Calculated properties

According to r2SCAN meta-GGA, CuAu-I Ga₀.₅Al₀.₅As (pressurized to 4 GPa) has a cell volume per atom of 21.7 Å3/atom.
According to DFT (PBEsol), chalcopyrite silver aluminum diselenide (space group I4̄2d, tetragonal) has a cell volume per atom of 24.1 Å3/atom. Experimentally, it has a volume of 23.83 Å³/atom (diffraction).
At the r2SCAN meta-GGA level, TiPdPtIn (space group F-43m) shows a cell volume per atom of 16.5 Å3/atom.
At the PET-OMat-S (machine-learned potential) level, In₆PAs₄Sb (space group P3m1, trigonal) shows a cell volume per atom of 30.2 Å3/atom.
According to r2SCAN meta-GGA, Hf2AgGa (space group Fm-3m) has a cell volume per atom of 18.8 Å3/atom.
According to rMS-RPBEl, Zr₂Hf₂O (space group P3̄m1, trigonal) has a cell volume per atom of 18.7 Å3/atom.
According to DFT (PBEsol), Ni5In (space group Cmmm) has a cell volume per atom of 11.8 Å3/atom.
At the DFT (PBEsol) level, ordered Ge₀.₇Si₀.₃ (space group Imm2, orthorhombic) shows a cell volume per atom of 21.9 Å3/atom.
At the HSE06 hybrid DFT level, MgRh2Si (space group Fm-3m) shows a cell volume per atom of 13.1 Å3/atom.
According to HSE06 hybrid DFT, AgAl₃Sc₂Se₈ (space group Imm2, orthorhombic) has a cell volume per atom of 23.3 Å3/atom.
According to rSCAN, SnGe (space group F-43m) has a cell volume per atom of 28.7 Å3/atom.
At the PET-MAD-S 1.6 (machine-learned potential) level, C54 Al₂Ru (-1% isotropic strain within the (001) plane) shows a cell volume per atom of 13.6 Å3/atom.
At the r2SCAN meta-GGA level, Ga₃In₂BP₆ (space group Pmm2, orthorhombic) shows a cell volume per atom of 20.4 Å3/atom.
At the r2SCAN meta-GGA level, AlGeS₂ (space group R3̄m, rhombohedral) shows a cell volume per atom of 19.8 Å3/atom.
At the LAK level, NiTiSb (space group P4/nmm, tetragonal) shows a cell volume per atom of 17.2 Å3/atom. Experimentally, NiTiSb (F-43m) has a volume of 16.92 Å³/atom (diffraction).
At the MS-PBEl level, hexagonal tantalum disilicide shows a cell volume per atom of 14.4 Å3/atom. Experimentally, TaSi2 (P6422) has a volume of 14.47 Å³/atom (diffraction).
According to DFT (PBEsol), Al₂GaN₃ (space group Immm, orthorhombic) (uniaxial strain ∥ [010]: -2.4%) has a cell volume per atom of 8.6 Å3/atom.
According to optB86b-vdW, BiAlSe3 (space group R3m) has a cell volume per atom of 25.0 Å3/atom.
According to r2SCAN meta-GGA, ordered AgBSe₀.₅Te₁.₅ (space group C2, monoclinic) (+3% isotropic strain within the (001) plane) has a cell volume per atom of 23.5 Å3/atom.
According to DFT (PBEsol), Zn₂CuBa (space group R3m, rhombohedral) has a cell volume per atom of 22.7 Å3/atom.
According to DFT-LDA, AlAgAu₂ (space group R3̄m, rhombohedral) has a cell volume per atom of 16.2 Å3/atom.
At the DFT (PBEsol) level, ordered Mg₀.₅Zn₀.₅O (space group Pmmn, orthorhombic) (+1.5% isotropic strain within the (100) plane) shows a cell volume per atom of 9.7 Å3/atom.
According to optB88-vdW, InAl3PAs3 (space group Pmm2) has a cell volume per atom of 24.2 Å3/atom.
According to r2SCAN+rVV10, In₂Ir₃CoZr₂ (space group C222, orthorhombic) (+2% isotropic strain within the (010) plane) has a cell volume per atom of 16.8 Å3/atom.
At the DFT (PBEsol) level, CuNi₂Hf (space group I4/mmm, tetragonal) shows a cell volume per atom of 12.9 Å3/atom.
At the r2SCAN+rVV10 level, WAl3 (space group P4/mmm) shows a cell volume per atom of 15.4 Å3/atom.
According to r2SCAN+SOC, Sc4Au3In (space group R-3m) (+2% biaxial strain in the (10-10) plane) has a cell volume per atom of 20.4 Å3/atom.
At the DFT (PBEsol) level, In₂NiAgAu₂ (space group C2, monoclinic) (+3% isotropic strain within the (010) plane) shows a cell volume per atom of 18.2 Å3/atom.
According to r2SCAN+D3(BJ), AgBTe₂ (space group C2/m, monoclinic) has a cell volume per atom of 24.1 Å3/atom.
According to DFT (PBEsol), CaNiSi2 (space group C2/m) has a cell volume per atom of 17.0 Å3/atom.
According to r2SCAN+D3(BJ)-ATM, Al₂Ga₂B₃Sb₇ (space group I4̄m2, tetragonal) has a cell volume per atom of 23.9 Å3/atom.
According to PET-OMAD-S (machine-learned potential), ordered Mo₀.₇₅W₀.₂₅O₃ (space group P1, triclinic) (+3% isotropic strain within the (001) plane) has a cell volume per atom of 13.8 Å3/atom.